Simulation summary

formula; space group; case; theory; remark; result; experimental value
monoclinic La₂ScGaO₆; P2₁/c; (100) facet; r2SCAN meta-GGA; -; surface energy 1.3 J/m^2; -
monoclinic KBiO₂; C2/c; (010) facet; r2SCAN meta-GGA; -; ionization energy 4.0 eV; -
rhombohedral CsAsF₆; R3̄; (112̄0) facet; HSE06, as a correction to r2SCAN+rVV10; -; "HSE06 depth of the valence band maximum below the vacuum level 11.08 eV; electron affinity χ of the lowest-energy surface calculated with HSE06 2.67 eV"; -
orthorhombic Sb₄O₄Se₃; Amm2; -; HSE06 hybrid DFT; -; calculated smallest direct gap 1.21 eV; -
AgW23N48; C2; -; r2SCAN meta-GGA; -; net magnetic moment μ 0.1 Bohr magnetons per atom; -
triclinic LuAl₇Ge₈O₂₈; P1; non-spin-polarized; HSE06 hybrid DFT; -; ΔH_f -2.4 eV/atom; -
Mg2Si2As3P; C2; Ag on Mg's site; the study of a defect (r2SCAN, against HSE06's band edges); -; "formation energy of the defect with the Fermi level at mid-gap, under growth conditions that favour it 0.59 eV; defect formation energy at mid-gap on the lowest-energy site under the most favorable growth conditions 0.59 eV"; -
orthorhombic Na₂TeO₄; Pbcn; -; the study of doping limits (r2SCAN, against HSE06's band edges); -; CBM energy minus n-type Fermi-level pinning energy 0.45 eV; -
hexagonal In₂Bi; P6₃/mmc; -; DFT-LDA; -; "theoretical density 9.02 g/cm3; energy above the convex hull of competing phases 16 meV per atom; DOS at E_F 0.45 per eV per atom"; -
tetragonal Ce₂MgSi₂; P4/mbm; -; r2SCAN meta-GGA; -; cell volume per atom 24 Å^3/atom; -
triclinic Ag₈Hf₄TaO₄(PO₄)₇; P1; -; r2SCANh; -; "calculated electronic band gap E_g with SOC included 3.41 eV; theoretical density 5.45 g/cm3; energy above the convex hull of competing phases 59 meV per atom"; -
hexagonal LaNbGe₃; P6₃/mmc; (0001) facet; r2SCAN+rVV10; -; workfunction 3.5 eV; -
tetragonal Cu₂BeGeS₄; I4̄2m; -; r2SCAN+rVV10; -; cell volume per atom 17 Å^3/atom; -
rhombohedral GaTaO₃; R3̄; -; r2SCAN+rVV10; -; ΔH_f -2.4 eV/atom; -
orthorhombic TiGe; Pnma; (001) facet; r2SCAN meta-GGA; on (001), O next to Ti, H to Ge and Ti; "energy barrier for H₂O dissociation from the molecularly adsorbed state (r²SCAN) 0.65 eV; dissociative chemisorption energy of H₂O with fragments on neighbouring sites at the r²SCAN level -1.22 eV"; -
orthorhombic Gd₃RuO₇; Cmc2₁; -; r2SCAN meta-GGA; -; "theoretical density 7.84 g/cm3; energy above the convex hull of competing phases -9 meV per atom; E_coh per atom 6.44 eV/atom"; -
tetragonal TbRh₂Sn; I4/mmm; -; r2SCAN meta-GGA; -; ΔH_f -0.8 eV/atom; -
rhombohedral Fe₂Co₂Al; R3̄m; (011̄5) facet; r2SCAN meta-GGA; on (01−15), next to Fe; "energy barrier for H₂ dissociation from the molecularly adsorbed state (r²SCAN) 0.08 eV; r2SCAN transition-state energy for H₂ dissociation -0.13 eV"; -
diamond-cubic Ge; Fd-3m; -; HSEsol; -; ΔH_f 0.0 eV/atom; -
monoclinic Be₂Sn₂As₃P; C2; -; a search for surface states (r2SCAN+rVV10); may differ on a face or cut of like energy; "calculated band gap narrowing due to unoccupied surface states 0.46 eV; calculated band gap narrowing due to occupied surface states 0.00 eV; calculated portion of the bandgap spanned by surface states 0.46 eV"; -
hexagonal Sc₄TaN₅; P6₃/mmc; -; r2SCAN meta-GGA; -; cell volume per atom 11 Å^3/atom; -
rhombohedral Sn₂Ge₃Te₅; R3m; -; r2SCAN+rVV10; -; net magnetic moment μ 0.0 Bohr magnetons per atom; -
spinel CaFe₂O₄; -; -; r2SCAN+U; -; bulk elastic modulus 157 GPa; CaFe2O4 (Pnma): bulk modulus = 181 GPa (synchrotron powder diffraction in a diamond anvil cell)
orthorhombic BaZnF₄; Cmc2₁; -; r2SCAN meta-GGA; -; "particle flatness (Wulff model) 1.432; average surface energy γ_avg of the Wulff particle 0.51 J/m^2"; -